HSE06@PBE gives AlGaZnSe₄ [I4̄, No. 82] a computed smallest direct gap of 2.884 eV. PBE predicts that Ti₂HfBa₃O₉ [P4mm, No. 99] has a computed smallest direct gap of 2.028 eV. As measured, unstrained SnS2 (CdI2 type, P-3m1) has a smallest direct gap of 2.88 eV (single crystal, forbidden direct transitions, optical absorption). LDA predicts that berndtite (SnS₂) [P3̄m1, No. 164] (biaxially strained by +0.5% in the (0001) plane) has a computed smallest direct gap of 1.466 eV. HSE06@PBE predicts that Al₅InP₆ [Cm, No. 8] (-2% uniaxial deformation along [010]) has a computed smallest direct gap of 2.671 eV. optB88-vdW gives Zr₂PbSrO₆ [P4/mmm, No. 123] a computed smallest direct gap of 3.005 eV. GW (G0W0 from PBE) gives AlGaN₂ [P3m1, No. 156] (under 0.5 GPa) a computed smallest direct gap of 4.089 eV. PBE predicts that AlPd₂Ti₂P [R3m, No. 160] has a computed smallest direct gap of 0.574 eV. PBEsol gives TaPb₂ScS₆ [Fm3̄m, No. 225] (remark: doubtful: the gap is so narrow that the bands may be crossed or inverted) a computed smallest direct gap of 0.046 eV. When Cd0.5Zn0.5S0.5Se0.5 (wurtzite, P63mc) is measured, the band gap is 2.45 eV (film, 300 K, optical transmission). PBEsol0 gives ZnCdSSe [P3m1, No. 156] a computed smallest direct gap of 2.311 eV. mBJ predicts that La2BiAlO6 [P-6m2] has a computed smallest direct gap of 3.494 eV. PBE0@PBE predicts that Na4TeO5 [P-1] (-3.6% biaxial strain in the (100) plane) has a computed smallest direct gap of 4.689 eV. HSE06+D3(BJ) gives Cd₅PbSe₆ [P3m1, No. 156] a computed smallest direct gap of 1.650 eV. HSE06@PBE gives ZrLi₄S₃O [Cmc2₁, No. 36] (+1.6% axial strain along [100] at fixed cross-section) a computed smallest direct gap of 3.846 eV. r²SCAN+D3(BJ) gives InPS2Te2 [C2] (-1% biaxial strain in the (001) plane) a computed smallest direct gap of 0.618 eV. WC predicts that GeSnO₃ [Pm3̄m, No. 221] has a computed smallest direct gap of 2.397 eV. HSEsol predicts that V₂CdO₆ [Fm3̄m, No. 225] (under 5 GPa) has a computed smallest direct gap of 0.919 eV. GW (G0W0 from PBEsol) predicts that InAlO₃ [P6₃/mmc, No. 194] has a computed smallest direct gap of 4.134 eV. HSE06@PBE gives Al₃YN₄ [P4̄3m, No. 215] (under 4 GPa) a computed smallest direct gap of 4.567 eV. Measurements on Ga3AlN4 (alloy, P63mc) find a band gap of 3.95 eV (film, 106 nm, 300 K, spectroscopic ellipsometry). LDA predicts that Ga3AlN4 [Cm] has a computed smallest direct gap of 2.517 eV. Experiment gives unstrained NiPSe3 (C2/m) an optical gap of 1.2 eV. HSE06 gives NiPSe₃ [R3, No. 146] (biaxially strained by +1.5% in the (0001) plane) a computed smallest direct gap of 2.502 eV and a largest spin moment on one atom of 1.460 μB. r2SCAN predicts that Mg₃CdS₂Te₂ [Cmm2, No. 35] has a computed smallest direct gap of 1.902 eV. optB88-vdW gives Ruddlesden–Popper Sr3Ti2O7 [I4/mmm] (-0.8% uniaxial strain along [110]) a computed smallest direct gap of 2.199 eV. When unstrained Si3N4 (P31c) is measured, the optical gap is 5.6 eV (powder, diffuse reflectance edge). HSE06@PBE predicts that α-Si₃N₄ (biaxially strained by +1.6% in the (112̄0) plane) has a computed smallest direct gap of 6.154 eV. PBE0 gives NbNa₂AsO₆ [R32, No. 155] a computed smallest direct gap of 4.050 eV.